Task: estimate the PET-OMat-S (machine-learned potential) result for Al2CS (P3m1) (on the lattice of Ga2CS).
Answer: VRH shear modulus G 51.04 GPa, polycrystalline Young's modulus (Hill) 118.6 GPa, elastic stiffness coefficient c11 198.1 GPa, elastic stiffness coefficient c12 45.95 GPa, elastic stiffness coefficient c13 13.92 GPa and elastic stiffness coefficient c33 65.88 GPa

Q: What does PET-OMat-S (machine-learned potential) give for hexagonal close-packed magnesium (relaxed from hcp)?
A: The VRH shear modulus G is 19.68 GPa, the polycrystalline Young's modulus (Hill) is 48.83 GPa, the elastic stiffness coefficient c11 is 59.50 GPa, the elastic stiffness coefficient c12 is 19.11 GPa, the elastic stiffness coefficient c13 is 17.30 GPa and the elastic stiffness coefficient c33 is 56.54 GPa.
In experiments on it, the shear modulus is 17.3 GPa (hcp, polycrystal), the Young's modulus is 45 GPa (hexagonal), the C11 is 58.5 GPa (hcp, single crystal, 298 K), the C12 is 25.7 GPa (hexagonal, single crystal, 298 K), the C13 is 22 GPa (hexagonal, single crystal) and the C33 is 61.7 GPa (experimental value quoted from the AIP Handbook).

Task: estimate the PET-OMAD-S+D3(BJ) (machine-learned potential) result for In₄Se₃S (P-3m1) (P-3m1 chemical order, 17% hetero-pairs).
Answer: VRH shear modulus G 17.15 GPa, polycrystalline Young's modulus (Hill) 44.38 GPa, max. Γ phonon freq. (computed cell) 270.6 cm^-1 and energy relative to the P3m1 ordering 0.363 meV per atom

Q: What does DFT (r2SCAN) give for YGaO₃ (R32)?
A: The VRH shear modulus G is 68.10 GPa, the polycrystalline Young's modulus (Hill) is 181.4 GPa, the elastic stiffness coefficient c11 is 303.8 GPa, the elastic stiffness coefficient c12 is 154.0 GPa and the elastic stiffness coefficient c13 is 125.1 GPa.

Q: What does PET-OMat-S (machine-learned potential) give for VPtSi (F-43m) (using the VRuSi cell parameters)?
A: The VRH shear modulus G is 33.65 GPa, the polycrystalline Young's modulus (Hill) is 95.58 GPa, the elastic stiffness coefficient c11 is 219.2 GPa, the elastic stiffness coefficient c12 is 190.1 GPa, the elastic stiffness coefficient c44 is 58.30 GPa and the VRH Poisson's ratio is 0.420.

Q: What does MACE-MPA-0 (machine-learned potential) give for BeCdZnSe₃ (P3m1)?
A: The VRH shear modulus G is 22.18 GPa, the polycrystalline Young's modulus (Hill) is 58.74 GPa, the elastic stiffness coefficient c11 is 86.79 GPa, the elastic stiffness coefficient c12 is 40.86 GPa, the elastic stiffness coefficient c13 is 32.98 GPa and the elastic stiffness coefficient c33 is 116.2 GPa.

Task: estimate the SevenNet-l3i5 (machine-learned potential) result for cadmium oxide (P6₃mc).
Answer: VRH shear modulus G 20.00 GPa, polycrystalline Young's modulus (Hill) 56.25 GPa, elastic stiffness coefficient c11 129.6 GPa, elastic stiffness coefficient c12 93.14 GPa, elastic stiffness coefficient c13 79.26 GPa and elastic stiffness coefficient c33 137.3 GPa

Task: estimate the PET-OMAD-S (machine-learned potential) result for Zn2SnGeO6 (R3).
Answer: VRH shear modulus G 85.62 GPa, polycrystalline Young's modulus (Hill) 224.2 GPa, elastic stiffness coefficient c11 346.5 GPa, elastic stiffness coefficient c12 156.8 GPa, elastic stiffness coefficient c13 125.8 GPa and elastic stiffness coefficient c33 271.6 GPa

Q: What does DFT (PBEsol) give for silicon diselenide (P3₂21)?
A: The VRH shear modulus G is 10.97 GPa, the polycrystalline Young's modulus (Hill) is 29.08 GPa, the elastic stiffness coefficient c11 is 37.30 GPa, the elastic stiffness coefficient c12 is 25.42 GPa and the elastic stiffness coefficient c13 is 9.28 GPa.

Task: estimate the MACE-MPA-0 (machine-learned potential) result for NbReGe₂Si₂ (Cm).
Answer: VRH shear modulus G 113.4 GPa and polycrystalline Young's modulus (Hill) 279.6 GPa

Q: What does PBE+D3(BJ) give for bismuth telluride (R-3m)?
A: The VRH shear modulus G is 23.49 GPa, the polycrystalline Young's modulus (Hill) is 58.52 GPa, the elastic stiffness coefficient c11 is 75.12 GPa, the elastic stiffness coefficient c12 is 18.26 GPa and the elastic stiffness coefficient c13 is 27.67 GPa.
Measurements on it find a shear modulus of 18 GPa (polycrystal, 300 K, resonant ultrasound), a Young's modulus of 32.4 GPa (single crystal, bulk, nanoindentation), a C11 of 68.47 GPa (single crystal, 300 K), a C12 of 21.8 GPa (280 K, ultrasound) and a C13 of 27 GPa (280 K, ultrasound).

Task: estimate the MACE-MPA-0 (machine-learned potential) result for Y₆MoO₁₂ (R-3).
Answer: VRH shear modulus G 60.39 GPa, polycrystalline Young's modulus (Hill) 157.8 GPa, elastic stiffness coefficient c11 208.6 GPa, elastic stiffness coefficient c12 107.5 GPa, elastic stiffness coefficient c13 86.89 GPa and elastic stiffness coefficient c33 244.2 GPa

Task: estimate the DFT (PBEsol) result for wurtzite HgTe (P63mc) (started as wurtzite).
Answer: VRH shear modulus G 13.60 GPa, polycrystalline Young's modulus (Hill) 36.79 GPa, elastic stiffness coefficient c11 60.87 GPa, elastic stiffness coefficient c12 35.64 GPa, elastic stiffness coefficient c13 27.00 GPa and elastic stiffness coefficient c33 72.60 GPa
When HgTe (F-43m) is measured, the shear modulus is 14.7 GPa and the Young's modulus is 39.4 GPa (290 K, Hill average from single-crystal stiffnesses).

Task: estimate the EAM (force field) result for AgCuAl₂ (Cm) (remark: doubtful: it relaxed to a cell whose proportions differ from the given one's by over 8%).
Answer: VRH shear modulus G 38.59 GPa, polycrystalline Young's modulus (Hill) 104.6 GPa, VRH Poisson's ratio 0.355, isotropic aggregate VP 5.369 km s⁻¹, isotropic aggregate VS 2.544 km s⁻¹ and elastic Debye temperature θD 340.4 K

Task: estimate the EAM (force field) result for WTa7 (P2/m).
Answer: VRH shear modulus G 75.51 GPa, polycrystalline Young's modulus (Hill) 201.8 GPa, VRH Poisson's ratio 0.336, isotropic aggregate VP 4.240 km s⁻¹, isotropic aggregate VS 2.106 km s⁻¹ and elastic Debye temperature θD 270.1 K

Task: estimate the PET-OMat-S (machine-learned potential) result for In₂GaAl₂N₅ (R3m).
Answer: VRH shear modulus G 84.04 GPa, polycrystalline Young's modulus (Hill) 212.5 GPa, elastic stiffness coefficient c11 274.5 GPa, elastic stiffness coefficient c12 87.05 GPa, elastic stiffness coefficient c13 73.43 GPa and elastic stiffness coefficient c33 340.0 GPa